Computed values

PET-MAD-S 1.6 (machine-learned potential) gives tetragonal La2PdCuSb4 (P-4m2) an atomic volume of 25.3 Å³ per atom.
DFT-LDA predicts that α-nickel sulphide (P6_3/mmc) (-1.5% uniaxial strain along [1-100]) has an atomic volume of 12.5 Å³ per atom. In the lab, unstrained NiS (P63/mmc) shows a volume of 13.71 Å³/atom (300 K, diffraction).
PET-OMat-S (machine-learned potential) predicts that SrNaInHg (P4/nmm) has an atomic volume of 30.2 Å³ per atom.
DFT-LDA gives GeSc2Se2Te2 (R-3m) an atomic volume of 25.3 Å³ per atom.
r2SCAN+rVV10 predicts that trigonal tellurium has an atomic volume of 34.3 Å³ per atom. Experimentally, it has a volume of 34.00 Å³/atom (diffraction).
DFT (PBE) predicts that tetragonal InPS4 (I-4) has an atomic volume of 26.1 Å³ per atom. Experiment gives it a volume of 23.87 Å³/atom (diffraction).
DFT (PBEsol) gives B1 scandium monophosphide an atomic volume of 18.1 Å³ per atom. Measurements on ScP (Fm-3m) find a volume of 18.74 Å³/atom (diffraction).
PET-OMAD-S (machine-learned potential) predicts that orthorhombic Ti5Nb (Pmm2) (-1% biaxial strain in the (001) plane) has an atomic volume of 16.5 Å³ per atom.
MACE-MPA-0 (machine-learned potential) predicts that orthorhombic Pb2SnSe3 (Pmmm) (at 1.5 GPa) has an atomic volume of 25.4 Å³ per atom.
DFT (PBE) gives Fe4Ni (R-3m) (at 4.5 GPa) an atomic volume of 10.7 Å³ per atom.
EAM (force field) gives cubic elemental tantalum (Im-3m) (at 2 GPa) an atomic volume of 17.8 Å³ per atom. As measured, Ta (Im-3m) at ambient pressure has a volume of 18.01 Å³/atom (diffraction).
DFT (PBEsol) gives rutile-type ZrO2 (P42/mnm) an atomic volume of 12.6 Å³ per atom. Experimentally, ZrO2 (P21/c) has a volume of 11.72 Å³/atom (diffraction).
PBE+D3(BJ) gives orthorhombic Ga2B2N3As (Pmm2) an atomic volume of 11.5 Å³ per atom.
MEAM (force field) gives orthorhombic Pt5Ni3 (Cmm2) (+1% biaxial strain in the (100) plane) an atomic volume of 13.8 Å³ per atom.
PET-OMat-S (machine-learned potential) gives MgTiO3 (R3m) an atomic volume of 12.1 Å³ per atom. When MgTiO3 (R-3) is measured, the volume is 10.25 Å³/atom (diffraction).
rev-vdW-DF2 gives hexagonal WMoSe2Te2 (P-6m2) (+1.2% biaxial strain in the (0001) plane) an atomic volume of 23.3 Å³ per atom.
PET-OMAD-S (machine-learned potential) predicts that orthorhombic VNbN2 (Pmm2) has an atomic volume of 9.6 Å³ per atom.
PET-OMat-S (machine-learned potential) gives orthorhombic Pb3HfNb2O9 (Cmmm) (-0.5% biaxial strain in the (001) plane) an atomic volume of 14.0 Å³ per atom.
r2SCAN+D4 gives trigonal ordered Cd0.5Zn0.5S (P3m1) an atomic volume of 22.2 Å³ per atom.
rev-vdW-DF2 gives monoclinic AlBP2 (C2/m) an atomic volume of 14.6 Å³ per atom.
PET-MAD-S 1.6 (machine-learned potential) gives orthorhombic In3GaTe2Se2 (F222) (+1% uniaxial strain along [001]) an atomic volume of 30.1 Å³ per atom.
DFT (PBE) predicts that orthorhombic titanium monosilicide (Cmmm) has an atomic volume of 14.6 Å³ per atom.
rev-vdW-DF2 predicts that hexagonal WReS2Te2 (P-6m2) has an atomic volume of 21.6 Å³ per atom.
DFT (PBE) gives Sr2RuSnO6 (Fm-3m) an atomic volume of 13.2 Å³ per atom.
PET-OMAD-S (machine-learned potential) gives trigonal Ge2Sn (P-3m1) an atomic volume of 26.6 Å³ per atom.
DFT (PBEsol) predicts that rhombohedral NaLiNb2Se6 (R3) has an atomic volume of 23.1 Å³ per atom.
r2SCAN+rVV10 predicts that orthorhombic Sn2WMoSe8 (Imm2) has an atomic volume of 23.2 Å³ per atom.
SevenNet-0+D3(BJ) (machine-learned potential) gives orthorhombic ordered GaAs0.5Sb0.5 (Pmc2_1) (-2% uniaxial strain along [100]) an atomic volume of 25.4 Å³ per atom.
GFN1-xTB (tight binding) gives hexagonal NbW2MoSe8 (P-6m2) (-3% biaxial strain in the (0001) plane) an atomic volume of 17.8 Å³ per atom.
PBE+U gives tetragonal CsK2MnF5 (P4/mbm) an atomic volume of 20.1 Å³ per atom.
DFT (PBE) predicts that rhombohedral elemental bismuth (R-3m) has an atomic volume of 36.9 Å³ per atom. When it is measured, the volume is 35.39 Å³/atom (diffraction).
PET-OMat-S (machine-learned potential) gives CsCl-type TiAu an atomic volume of 17.5 Å³ per atom. When it is measured, the volume is 17.23 Å³/atom (diffraction).